Simulation summary

Zn₂Ni₃Ti (P3̄m1)
functional: DFT-r2SCAN
cell parameter a: 4.091 angstrom
c-axis lattice parameter: 9.982 angstrom

CuIr₂Mg₃ (C2/m), substitutional nickel on the iridium site (Ni_Ir), 1/8 substitution
functional: DFT-r2SCAN
cell parameter a: 4.300 angstrom
length of lattice vector b: 12.96 angstrom
c-axis lattice parameter: 3.163 angstrom
average distance from the impurity site to the 14 nearest atoms: 2.846 angstrom
ΔV_atom/V_atom: -0.454 %

Ge8SSe6Te (P1), Ag substituting for Ge (site 4 of 8), 1 in 24
functional: DFT-PBEsol
cell parameter a: 3.914 angstrom
length of lattice vector b: 6.969 angstrom
c-axis lattice parameter: 13.59 angstrom
average distance from the impurity site to the 6 nearest atoms: 2.858 angstrom
ΔV_atom/V_atom: -0.913 %

Cs2LuAgBr6 (Fm-3m)
functional: DFT-r2SCAN
cell parameter a: 11.18 angstrom

Ga₂Ca₃Ge₂ (Immm)
functional: DFT-r2SCAN
cell parameter a: 4.077 angstrom
length of lattice vector b: 4.514 angstrom
c-axis lattice parameter: 18.24 angstrom
calculated density: 4.007 g/cc
nearest-neighbor distance averaged over all atoms: 2.757 angstrom
shortest nearest-neighbor distance: 2.408 angstrom

Co₂Ta (Fd3̄m), substitutional rhenium on the tantalum site (Re_Ta), 1/8 substitution
functional: DFT-PBEsol
cell parameter a: 6.624 angstrom
average distance from the impurity site to the 16 nearest atoms: 2.751 angstrom
ΔV_atom/V_atom: -0.873 %

Sb₂SeTe₂ (P2/m)
functional: rev-vdW-DF2
cell parameter a: 7.304 angstrom
length of lattice vector b: 4.225 angstrom
c-axis lattice parameter: 10.35 angstrom
calculated density: 6.143 g/cc
nearest-neighbor distance averaged over all atoms: 2.932 angstrom
β angle of the conventional unit cell: 102.1 °

Ta₄CN₃ (P6̄m2)
functional: DFT-r2SCAN
cell parameter a: 2.963 angstrom
c-axis lattice parameter: 11.50 angstrom
calculated density: 14.77 g/cc
nearest-neighbor distance averaged over all atoms: 2.219 angstrom
shortest nearest-neighbor distance: 2.214 angstrom

Pt₃Ti₄ (R3̄)
functional: DFT-r2SCAN
cell parameter a: 12.03 angstrom
c-axis lattice parameter: 5.307 angstrom

CdCN₂ (R3̄m), substitutional scandium on the cadmium site (Sc_Cd), 1/13 substitution
functional: DFT-r2SCAN
cell parameter a: 3.538 angstrom
c-axis lattice parameter: 14.59 angstrom
average distance from the impurity site to the 6 nearest atoms: 2.220 angstrom
ΔV_atom/V_atom: -0.294 %

1T-VSe₂, substitutional phosphorus on the selenium site (P_Se), 1/18 substitution
functional: r2SCAN+D3(BJ)
cell parameter a: 3.380 angstrom
c-axis lattice parameter: 6.060 angstrom
average distance from the impurity site to the 3 nearest atoms: 2.351 angstrom
ΔV_atom/V_atom: -1.487 %

SnTiHf₂S₈ (P2/m)
functional: r2SCAN+D3(BJ)
cell parameter a: 8.477 angstrom
length of lattice vector b: 3.579 angstrom
c-axis lattice parameter: 8.620 angstrom
calculated density: 4.962 g/cc
nearest-neighbor distance averaged over all atoms: 2.486 angstrom
β angle of the conventional unit cell: 93.42 °

Bi₂Sr₃ (R3̄)
functional: DFT-r2SCAN
cell parameter a: 9.932 angstrom
c-axis lattice parameter: 21.32 angstrom

Ir₅WTi₆ (Cmmm)
functional: DFT-r2SCAN
cell parameter a: 4.303 angstrom
length of lattice vector b: 12.92 angstrom
c-axis lattice parameter: 6.454 angstrom

Cu₃AsS₂Se₂ (Fmm2), substitutional antimony on the arsenic site (Sb_As), 1/4 substitution
functional: DFT-r2SCAN
cell parameter a: 7.626 angstrom
length of lattice vector b: 7.733 angstrom
c-axis lattice parameter: 10.86 angstrom
average distance from the impurity site to the 4 nearest atoms: 2.501 angstrom
ΔV_atom/V_atom: 1.598 %

YGa2AlN4 (Pmm2), S substituting for N (next to 2 Al and 2 Ga), 6.25% S
functional: DFT-r2SCAN
cell parameter a: 3.337 angstrom
length of lattice vector b: 6.846 angstrom
c-axis lattice parameter: 4.587 angstrom
average distance from the impurity site to the 4 nearest atoms: 2.338 angstrom
ΔV_atom/V_atom: 4.529 %

hawleyite (CdS), substitutional iodine on the sulfur site (I_S), doped with 3.7% iodine
functional: DFT-r2SCAN
cell parameter a: 5.919 angstrom
average distance from the impurity site to the 4 nearest atoms: 2.976 angstrom
ΔV_atom/V_atom: 2.105 %

Ti4Nb2CN5 (C2/m), Cl substituting for N (site 3 of 3), 1 in 15
functional: DFT-r2SCAN
cell parameter a: 10.29 angstrom
length of lattice vector b: 3.066 angstrom
c-axis lattice parameter: 8.717 angstrom
average distance from the impurity site to the 6 nearest atoms: 2.441 angstrom
ΔV_atom/V_atom: 3.394 %

Pd₂La₂O₅ (P4₂/m), substitutional silver on the palladium site (Ag_Pd), 1/8 substitution
functional: DFT-HSE06
cell parameter a: 6.701 angstrom
c-axis lattice parameter: 5.636 angstrom
average distance from the impurity site to the 4 nearest atoms: 2.153 angstrom
ΔV_atom/V_atom: 0.733 %

14H polytype of PbI₂
functional: r2SCAN+rVV10
cell parameter a: 4.560 angstrom
c-axis lattice parameter: 49.39 angstrom
calculated density: 6.024 g/cc
nearest-neighbor distance averaged over all atoms: 3.236 angstrom
mean interlayer d-spacing: 7.056 angstrom
measured: PbI2 (hexagonal (brucite type), P-3m1): density 6.16 g/cm³

In₇NP₆ (Cm)
functional: DFT-r2SCAN
cell parameter a: 7.085 angstrom
length of lattice vector b: 4.091 angstrom
c-axis lattice parameter: 23.55 angstrom

Co₂SmB₂ (I4/mmm)
functional: DFT-PBEsol
cell parameter a: 3.530 angstrom
c-axis lattice parameter: 9.797 angstrom
calculated density: 7.885 g/cc
nearest-neighbor distance averaged over all atoms: 2.162 angstrom
shortest nearest-neighbor distance: 1.962 angstrom
measured: a = 3.581 Å (298 K)

B2 AlCo
functional: DFT-r2SCAN
cell parameter a: 2.821 angstrom
calculated density: 6.353 g/cc
nearest-neighbor distance averaged over all atoms: 2.443 angstrom
average nearest-neighbor distance around Co (CN = 8): 2.443 angstrom
measured: a = 2.86 Å, density 6.14 g/cm³ (B2, from lattice parameters)

bcc Ta, substitutional hafnium atom (Hf_Ta), 1/32 substitution
functional: DFT-r2SCAN
cell parameter a: 3.312 angstrom
average distance from the impurity site to the 8 nearest atoms: 2.917 angstrom
ΔV_atom/V_atom: 0.568 %

Al₃In₂Sb₅ (I4̄m2)
functional: DFT-r2SCAN
cell parameter a: 4.468 angstrom
c-axis lattice parameter: 31.67 angstrom

Ni₂PtPdFe₂Co₂ (P2/m)
functional: DFT-PBEsol
cell parameter a: 4.441 angstrom
length of lattice vector b: 2.580 angstrom
c-axis lattice parameter: 4.458 angstrom
calculated density: 11.26 g/cc
nearest-neighbor distance averaged over all atoms: 2.534 angstrom
average nearest-neighbor distance around Pd (CN = 12): 2.567 angstrom

Ga₇P₂Sb₅ (Cm), substitutional silicon on the gallium site (Si_Ga) (site 1 of 7), 1/21 substitution
functional: DFT-r2SCAN
cell parameter a: 7.303 angstrom
length of lattice vector b: 4.216 angstrom
c-axis lattice parameter: 24.09 angstrom
average distance from the impurity site to the 4 nearest atoms: 2.506 angstrom
ΔV_atom/V_atom: 0.117 %

RhNb (P4/mmm), substitutional vanadium on the niobium site, 1/16 substitution
functional: DFT-r2SCAN
cell parameter a: 2.845 angstrom
c-axis lattice parameter: 3.833 angstrom
average distance from the impurity site to the 12 nearest atoms: 2.745 angstrom
ΔV_atom/V_atom: -0.804 %

La₂MgBaO₅ (Immm), substitutional cesium on the barium site (Cs_Ba), 1/5 substitution
functional: DFT-r2SCAN
cell parameter a: 3.917 angstrom
length of lattice vector b: 6.093 angstrom
c-axis lattice parameter: 11.86 angstrom
average distance from the impurity site to the 10 nearest atoms: 3.141 angstrom
ΔV_atom/V_atom: 0.970 %

SrSi2-type BaSi₂, substitutional chromium on the silicon site (Cr_Si), 1/16 substitution
functional: DFT-r2SCAN
cell parameter a: 6.766 angstrom
average distance from the impurity site to the 3 nearest atoms: 2.521 angstrom
ΔV_atom/V_atom: 1.127 %

HgZn3SeTe3 (Amm2)
functional: DFT-r2SCAN
cell parameter a: 4.327 angstrom
length of lattice vector b: 8.672 angstrom
c-axis lattice parameter: 12.25 angstrom

V₃Zr₃C (Fd3̄m)
functional: DFT-r2SCAN
cell parameter a: 12.22 angstrom